With PET-MAD-S 1.6 (machine-learned potential), we obtain for tetragonal Ag2CuIn (#139) a formation energy per atom of 0.04 eV atom⁻¹.
Experimentally, IrV (Cmmm) has a = 5.791, b = 6.756, c = 2.796 Å (diffraction, on the paper's own axes). With DFT (r2SCAN), we obtain for orthorhombic IrV (+1.2% uniaxial strain along [010]) an a of 5.713 Å, a b of 6.809 Å, a c-axis length of 2.803 Å, a calculated density of 14.81 g/cm³, a mean nearest-neighbour distance of 2.489 Å and a d_min(Ir–first shell) of 2.649 Å.
Calculations on Cu2MnSiS3Te (Cm) with DFT (PBEsol) (remark: not the ground state; without LO-TO splitting) yield a top zone-centre optical mode of 471 cm-1.
With hybrid DFT (HSE06), we obtain for trigonal K4S3Se (#156) (remark: doubtful: it includes the strain energy of another functional's geometry) a mixing enthalpy with respect to P63/mmc KS and P63/mmc KSe of 6.010 meV/atom.
With r²SCAN+rVV10, we obtain for Ge2PtSe3S3 (Cm) a mean atomic volume of 21.3 A^3/atom.
Calculations on monoclinic In2N3P2Sc3 (#12) with DFT (r2SCAN) yield a calculated E_gap of 0.00 eV.
With DFT (PBEsol), we obtain for monoclinic zirconium molybdate (#15) (-1.5% uniaxial strain along [001]) a calculated lowest direct bandgap of 3.031 eV.
With DFT (PBEsol), we obtain for rhombohedral CaLa2O6Ti (#146) an εs of 32.6.
Calculations on orthorhombic Au8TaW (#65) with r²SCAN+rVV10 yield a calculated E_gap of 0.00 eV.
Calculations on orthorhombic Al3Ga3Y2 (#47) with DFT-LDA yield a near-Fermi-level density of states (DOS, window half-width ≈ 0.2 eV) of 0.367 states/eV per atom.
With HISS, we obtain for monoclinic CdCu2GeSTe3 (#8) a calculated E_gap of 1.22 eV.
Calculations on L12 Rh3V with MACE-MPA-0 (machine-learned potential) yield a softest optical mode frequency at q = 0 (negative if unstable) of 127.9 cm-1.
Calculations on rhombohedral BrCa2LiO2 (#166) with r²SCAN+D4 yield an electron effective mass of 0.55 m0.
Experiment gives unstrained NiPt (disordered, Fm-3m) a saturation moment per atom of 0.25 μB (disordered, vibrating sample magnetometer). Calculations on rhombohedral NiPt (#166) (+0.75% biaxial strain in the (10-10) plane) with DFT-LDA yield a magnetic moment of 0.48 μB/atom.
With HSE06+BSE, we obtain for monoclinic PbCl2 (lead chloride) (#11) (+1.5% biaxial strain in the (100) plane, other dimensions held) (remark: doubtful: the k-points may have missed a band edge, or a crossing of bands) a ground-state direct-exciton binding energy of 0.638 eV.
With DFT (r2SCAN), we obtain for monoclinic Ge2InO7Y (#5) (+1% biaxial strain in the (001) plane) an εs of 10.3.